| Compound | Space group | System | Theory | Remark | Result | lab value |
|---|---|---|---|---|---|---|
| scheelite LaNbO4 | - | neutral oxygen-site vacancy (V_O), 24-atom simulation cell | HSE06@PBE | - | computed largest energy gap near the Fermi level 3.687 eV; computed electronic gap between occupied and empty levels 2.233 eV | undoped LaNbO4 (monoclinic fergusonite, C2/c): band gap = 4.35 eV (powder, UV-vis diffuse reflectance) |
| HFeSe2 | Pnnm, #58 | substitutional magnesium impurity at the iron site (Mg_Fe), doped with 25% magnesium, biaxially strained by +0.8% in the ordered crystal's own (001) plane | PBE | - | total spin magnetic moment of the cell 3.645 μB; largest on-site spin moment 1.153 μB | - |
| CdI2-type FeBr2 | P-3m1, #164 | sheet, 1-layer | RPBE | doubtful: it includes the strain energy of another functional's geometry | ΔEf -0.46 eV/atom | - |
| NaAgCo2O4 | C2/m | - | PBEsol | - | minimum atomic pair distance r_min 1.917 angstrom | - |
| α-Sn | Fd-3m, #227 | (110) slab, film thickness: 11.6 Å, termination: H | PBE | doubtful: the gap is so narrow that the bands may be crossed or inverted | computed Eg^dir 0.097 eV | bulk Sn (α (gray tin), Fd-3m): band gap = 0.0 eV (zero-gap) |
| GaAlAs2 | Pmn21 | (100) surface, 6.1 Å film | PBE | - | E_vac − E_CBM 4.44 eV | - |
| ordered InSe0.75S0.25 | C2/m, #12 | sheet, 2-layer | PET-OMAD-S+D3(BJ) (machine-learned potential) | - | energy of cleavage 0.52 J/m² | - |
| Ru3Ni | P-6m2 | neutral Ni vacancy, under +1% of biaxial strain in the (0001) plane, 36-atom cell, Ru-rich | r2SCAN | doubtful: it includes the strain energy of another functional's geometry | formation energy E_f 2.22 eV | - |